Task: estimate the DFT-HSE06 result for B20 AlPt.
Answer: volume 14.5 Å³ per atom

Q: What does WC give for trigonal BaO6Ru2 in P-31m?
A: The density of states within about 0.4 eV of the Fermi level is 0.587 states/eV per atom.

Q: What does DFT-r2SCAN give for Nb3TiMo4 in P4/mmm?
A: The calculated band gap is 0.00 eV.

Task: estimate the HSE06+D3 result for orthorhombic Cl3F in Cmc21.
Answer: calculated smallest direct gap 4.577 eV

Q: What does DFT (LDA) give for tetragonal Au2CaGaGe in I4mm?
A: The volume is 19.6 Å³ per atom.

Task: estimate the PET-OMat-S (machine-learned potential) result for monoclinic Al2Cu in C2/m.
Answer: energy of formation -0.07 eV per atom
Measurements on Al2Cu (θ, I4/mcm) find a formation enthalpy of -40.2 kJ/mol, or -0.139 eV/atom.

Task: estimate the DFT (LDA) result for orthorhombic Mo3Nb2PtTa2 in Pmmm (remark: doubtful: it includes the strain energy of another functional's geometry).
Answer: energy of mixing from Nb4Mo3Pt and Ta4Mo3Pt in the Pmmm structure 0.036 meV/atom

Q: What does r2SCAN+SOC give for Pb5Si3 in Cm?
A: The density of states within about 0.2 eV of the Fermi level is 0.130 states/eV per atom.

Q: What does r2SCAN+D3(BJ)-ATM+SOC give for cubic Ag4MgSc in F-43m?
A: The energy of formation is -0.10 eV per atom.

Q: What does DFT-HSE06 give for rhombohedral In2S3 in R-3c (biaxial ε∥ = -0.5%, (10-10) plane)?
A: The calculated band gap is 1.49 eV.
As measured, unstrained In2S3 (β, I41/amd) has a band gap of 2.0 eV.

Q: What does evGW0@r2SCAN give for chalcopyrite CuInS2 in I-42d?
A: The calculated smallest direct gap is 0.518 eV.
When it is measured, the band gap is 1.55 eV (chalcopyrite).

Q: What does r2SCAN+D3(BJ) give for trigonal HfPtSSe3 in P3m1 (biaxially strained by +4.5% in the (0001) plane, cell otherwise fixed) (remark: without LO-TO splitting)?
A: The top optical phonon is 278 cm⁻¹.

Q: What does PET-MAD-S 1.6 (machine-learned potential) give for cubic Ag in Fm-3m (+2% axial strain along [110] at fixed cross-section)?
A: The energy relative to the unstrained cell is 2.638 meV/atom and the uniaxial stress, positive in tension is 2.356 GPa.

Q: What does PET-OMat-S (machine-learned potential) give for monoclinic ordered BaAl0.5Ga1.5Se4 in Pm?
A: The transverse speed of sound in a polycrystal is 1.759 km/s and the elastic Debye temperature is 186.8 K.

Task: estimate the PET-MAD-S 1.6 (machine-learned potential) result for orthorhombic In2O8PW in Cmmm.
Answer: lowest optical phonon at the zone centre (negative if imaginary) 104.6 cm⁻¹

Q: What does DFT-r2SCAN give for cubic Cl6Cs2KLu in Fm-3m (remark: without LO-TO splitting)?
A: The top optical phonon is 293 cm⁻¹.

Task: estimate the DFT-HSE06 result for tetragonal CGeSi2 in P-4m2 (-1% [100] uniaxial strain).
Answer: energy relative to the unstrained cell 1.144 meV/atom and uniaxial stress, positive in tension -2.446 GPa

Q: What does LDA (VWN) give for InAlPAs in R3m?
A: The calculated smallest direct gap is 0.996 eV.

Q: What does DFT-r2SCAN give for wurtzite GaAs in P63mc (-0.5% biaxial strain in the (11-20) plane) (remark: without LO-TO splitting)?
A: The top optical phonon is 267 cm⁻¹.
Experiment gives GaAs (P63mc) a highest zone-centre phonon of 267 cm⁻¹ (nanostructure, Raman scattering at room temperature).

Task: estimate the GFN1-xTB (tight binding) result for tetragonal AlB4N5 in I-4.
Answer: bulk modulus 298 GPa

Task: estimate the DFT-HSE06 result for monoclinic GaPS2Sc4 in P2/m.
Answer: calculated band gap 0.00 eV

Q: What does DFT (LDA) give for tetragonal ordered ZnSe0.25Te0.75 in P4/mmm?
A: The density of states within about 0.2 eV of the Fermi level is 0.422 states/eV per atom, the shear modulus (Hill average) is 33.52 GPa, the Young's modulus (Hill average) is 86.89 GPa, the elastic constant C11 is 119.0 GPa, the elastic constant C12 is 59.03 GPa and the elastic constant C13 is 43.61 GPa.

Task: estimate the Stillinger-Weber (force field) result for rhombohedral ordered Hg0.25Zn0.75S0.75Te0.25 in R3m (-0.8% [1-100] uniaxial strain).
Answer: volume 22.9 Å³ per atom

Q: What does r2SCAN+D3(BJ) give for trigonal ordered WS1.25Se0.75 in P3m1?
A: The lattice constant a is 3.214 Å, the lattice constant c is 25.33 Å, the density is 8.302 g/cm³, the mean distance to the nearest neighbour is 2.447 Å, the shortest distance from Se to its first shell of neighbours is 2.513 Å and the longest distance from Se to its first shell of neighbours is 2.519 Å.